Calculated properties

KCo3Sn3 (space group Pmmn) was studied in DFT (PBE), where its formation energy equals 0.16 eV/atom. Within SevenNet-l3i5 (machine-learned potential), ScAlP2 (space group P4/mmm) is found to have a formation energy of -0.84 eV/atom. Within DFT (PBEsol), Co₃NiGe₂Si₂ (space group Pm) is found to have a formation energy of -0.47 eV/atom. BaFe₂NbO₆ (space group R3) was studied in SCAN (remark: doubtful: it includes the strain energy of another functional's geometry), where its formation energy equals -2.32 eV/atom. Pb₂HfSnO₆ (space group P4/mmm) was studied in r2SCAN+rVV10 (remark: doubtful: it includes the strain energy of another functional's geometry), where its formation energy equals -2.32 eV/atom. Within PET-MAD-S 1.6 (machine-learned potential), TiMo (space group Imma) is found to have a formation energy of -0.17 eV/atom. Within DFT (PBEsol), TiTaNbN3 (space group Imm2) (remark: doubtful: it includes the strain energy of another functional's geometry) is found to have a formation energy of -1.44 eV/atom. Within PBE+U, Eu₂AlSi (space group C2/c) is found to have a formation energy of -0.35 eV/atom. Within SevenNet-l3i5+D3(BJ) (machine-learned potential), 4H-cadmium(II) iodide is found to have a formation energy of -0.86 eV/atom. When CdI2 (hexagonal) is measured, the formation enthalpy is -0.7024 eV/atom (298 K). Cs₂Au₂Br₅F (space group Fmm2) was studied in DFT (PBEsol) (remark: doubtful: it includes the strain energy of another functional's geometry), where its formation energy equals -1.11 eV/atom. Within DFT (PBE), FePt (space group Pm-3m) (remark: not the ground state) is found to have a formation energy of -0.06 eV/atom. Measurements on FePt (P4/mmm) find a formation enthalpy of -45.9 kJ/mol (give or take 0.02). Within DFT (PBEsol), Mg₄MnO₅ (space group I4/mmm) is found to have a formation energy of -2.49 eV/atom. Within DFT (PBE), ordered Sn₀.₁Ge₀.₂Si₀.₇ (space group R3m) is found to have a formation energy of 0.08 eV/atom. InBSeF₄ (space group F-43m) was studied in DFT (LDA), where its formation energy equals -2.10 eV/atom. LiNbS₃ (space group C2/m) was studied in DFT (PBEsol), where its formation energy equals -1.01 eV/atom. Within PBE+D3(BJ), WMoS₂Se₂ (space group P-6m2) is found to have a formation energy of -0.77 eV/atom. Within PET-OMAD-S (machine-learned potential), TiPtSi₂ (space group Pm) is found to have a formation energy of -0.61 eV/atom. BaCd₂Sb₂ (space group P-3m1) was studied in DFT (r2SCAN) (remark: doubtful: it includes the strain energy of another functional's geometry), where its formation energy equals -0.69 eV/atom. A sheet of TaSnS2Se2 was studied in PET-OMat-S (machine-learned potential), where its formation energy equals -0.63 eV/atom. Fe₂Ni₃ (space group P-3m1) was studied in revTPSS (remark: doubtful: it includes the strain energy of another functional's geometry), where its formation energy equals 0.04 eV/atom. Within DFT (LDA), CaGeH₄ (space group P-6m2) is found to have a formation energy of -0.09 eV/atom. Ge₂SbBiS₅ (space group P3m1) was studied in DFT (PBE) (remark: doubtful: it includes the strain energy of another functional's geometry), where its formation energy equals -0.25 eV/atom. CsNaPb2Br6 (space group P4/mmm) was studied in rSCAN (remark: doubtful: it includes the strain energy of another functional's geometry), where its formation energy equals -1.40 eV/atom. Within PBE+D3(BJ), MgB₂I₈ (space group P-3m1) is found to have a formation energy of -0.40 eV/atom.